Computed values

Calculations on tetragonal CoGa$_3$ (No. 136) with vdW-DF-cx yield an energy of formation of -0.27 eV per atom. In experiments on it, the formation enthalpy is -118 kJ/mol (give or take 0.023, by high-temperature direct synthesis calorimetry).

Calculations on A15 IrTi$_3$ with vdW-DF3-opt2 yield an energy of formation of -0.58 eV per atom.

With RPA, we obtain for cubic HoIr (No. 221) (structure relaxed at the r²SCAN level) an energy of formation of -0.89 eV per atom. Measurements on it find a formation enthalpy of -161 kJ/mol (298 K, high temperature calorimetry).

Calculations on half-Heusler NiSnTi with r2SCAN yield an energy of formation of -0.58 eV per atom.

Calculations on cubic SZn with SCAN yield an energy of formation of -0.95 eV per atom. As measured, it has a formation enthalpy of -205.98 kJ/mol (sphalerite, 298.15 K).

With LAK, we obtain for vacancy-ordered double perovskite Br$_6$Rb$_2$Sn an energy of formation of -1.35 eV per atom.

With r2SCAN, we obtain for stannite Cu2ZnGeSe4 (I-42m) an energy of formation of -0.44 eV per atom.

Calculations on rock-salt HfN (Fm-3m) with r2SCAN-L yield an energy of formation of -1.76 eV per atom. Experiment gives it a formation enthalpy of -368.84 kJ/mol (298 K).

With BLYP, we obtain for RbH2PO4 (I-42d) an energy of formation of -1.79 eV per atom. Experiment gives RbH2PO4 (I-42d) a formation enthalpy of -2.0336 eV/atom (298 K).

With vdW-DF2, we obtain for tetragonal BiOCl (P4/nmm) an energy of formation of -1.46 eV per atom. In experiments on BiOCl (P4/nmm), the formation enthalpy is -87.3 kcal/mol, or -1.26 eV/atom (298 K).

With HSEsol, we obtain for BiTeI (P3m1) an energy of formation of -0.39 eV per atom. In experiments on BiTeI (P3m1), the formation enthalpy is -82.58 kJ/mol, or -0.2853 eV/atom (298 K, EMF data of Aliev and Babanly 2008).

Calculations on rhombohedral perovskite Br$_3$CsGe with vdW-DF3-opt2 yield an energy of formation of -1.16 eV per atom.

Calculations on full-Heusler Ru$_2$SiTi with r2SCAN-L yield an energy of formation of -0.85 eV per atom.

Calculations on beta-GaN with PBEsol yield an energy of formation of -0.58 eV per atom. Measurements on GaN (P63mc) find a formation enthalpy of -130 kJ/mol (a quantity whose measured values have been debated).

With PBEsol, we obtain for AlC$_2$Ti$_3$ MAX phase an energy of formation of -0.83 eV per atom.

Calculations on orthorhombic FeNdO$_3$ with revPBE yield an energy of formation of -2.20 eV per atom. Experiment gives it a formation enthalpy of -1358 kJ/mol, or -2.814 eV/atom (298.15 K, solid-state electrochemical cells and DSC).

Calculations on orthorhombic CsGeSe$_4$Sm (No. 19) with vdW-DF2 yield an energy of formation of -1.19 eV per atom.

Calculations on cubic B$_6$Ba (No. 221) with MS2 yield an energy of formation of -0.46 eV per atom. When it is measured, the formation enthalpy is -79.6 kcal/mol (298 K).

Calculations on orthorhombic CsO$_3$V (No. 57) with PBEsol yield an energy of formation of -2.40 eV per atom.

With OFR2, we obtain for CdI2-type GeI$_2$ (No. 164) an energy of formation of -0.29 eV per atom. Experiment gives it a formation enthalpy of -77.83 kJ/mol (powder, 298 K, solution calorimetry).

Calculations on rock-salt NZr with r2SCAN+D3 yield an energy of formation of -2.01 eV per atom. In experiments on NZr (Fm-3m), the formation enthalpy is -87 kcal/mol (298 K).

Calculations on layered LiO$_2$V (No. 166) with PBEsol yield an energy of formation of -2.31 eV per atom.

With r2SCANh, we obtain for 3R-AgInO$_2$ an energy of formation of -1.24 eV per atom.

Calculations on orthorhombic O$_4$SeTl$_2$ (No. 62) with r2SCAN yield an energy of formation of -0.91 eV per atom. Measurements on it find a formation enthalpy of -151 kcal/mol (298 K).

With rev-vdW-DF2, we obtain for Bi2CdS4 (C2/m) an energy of formation of -0.48 eV per atom.

Calculations on monoclinic InKS$_2$ (No. 15) with RPBE yield an energy of formation of -0.93 eV per atom.

Calculations on orthorhombic C$_2$LaNi (No. 38) with LDA yield an energy of formation of -0.30 eV per atom.

Calculations on KH3Se2O6 (Pbcn) with optB86b-vdW yield an energy of formation of -1.11 eV per atom. In experiments on it, the formation enthalpy is -1329.1 kJ/mol (polycrystal, 298.15 K, solution calorimetry).

Calculations on L21 Co$_2$FeGe with revTPSS yield an energy of formation of -0.25 eV per atom. When it is measured, the formation enthalpy is -0.1202 eV/atom (powder, 298 K, high-temperature direct synthesis calorimetry).

Calculations on spinel Cr$_2$FeS$_4$ with BEEF-vdW yield an energy of formation of -0.68 eV per atom. Measurements on it find a formation enthalpy of -488 kJ/mol (at 298 K, by galvanic cell measurements).

With HSE06+D3, we obtain for tetragonal FeGe$_2$ (No. 140) an energy of formation of -0.02 eV per atom.

With r2SCAN+D3, we obtain for La2Ti2O7 (P21) an energy of formation of -3.67 eV per atom.